Computed values

- B4NbTi2 (space group Immm): PBEsol density of states within about 0.2 eV of the Fermi level 0.310 states/eV per atom, shear modulus (Hill average) 224.7 GPa, Young's modulus (Hill average) 520.6 GPa, Poisson's ratio (Hill average) 0.159, longitudinal speed of sound in a polycrystal 9.912 km/s, transverse speed of sound in a polycrystal 6.313 km/s
- (100)-oriented LaMg5Y2 surface (space group I4/mmm), film thickness 5.3 Å: r2SCAN work function 3.40 eV
- SSe3SnZr (space group Pm), nanosheet, 2-layer: rev-vdW-DF2 electron effective mass 0.56 m_e
- AlNi4, (001)-oriented film, with a thickness of about 7 Å: vdW-DF-cx (remark: doubtful: a missing or small moment may come from starting with too little spin, or none) work function 4.57 eV
- (11-20)-oriented AgCo2Ru surface (space group P3m1), film thickness 6.6 Å: r2SCAN surface energy 1.80 J/m2
- (100)-oriented AuCu2S4Si surface (space group I-42m), film thickness 8.0 Å: HSE06 density of states within about 0.2 eV of the Fermi level 0.398 states/eV per atom
- MnCr2WO8 (space group Cmmm): HSE06 (remark: not the ground state) density of states within about 0.4 eV of the Fermi level 0.012 states/eV per atom, largest spin moment on one atom 2.908 μB
- Co2GaNb (space group Fm-3m): r2SCAN lattice constant a 5.924 Å [experiment: a = 5.95 Å]
- (110)-oriented NiZr3 surface (space group Cmcm), film thickness 12.3 Å: PBEsol density of states within about 0.2 eV of the Fermi level 1.013 states/eV per atom
- PdPtGe (space group P63mc), neutral Pt interstitial, 36-atom cell: r2SCAN+SOC density of states within about 0.4 eV of the Fermi level 0.339 states/eV per atom
- Ba2LaO6Ru (space group R-3), Ga at the Ru position, substitution level 1/4: r2SCAN (remark: not the ground state) largest spin moment on one atom 1.559 μB
- Cs2PdHgCl6 (space group I4/mmm), K substituting for Cs, 1 in 6: RS-DDH calculated widest gap near the Fermi level 2.980 eV, calculated gap between filled and empty levels 2.980 eV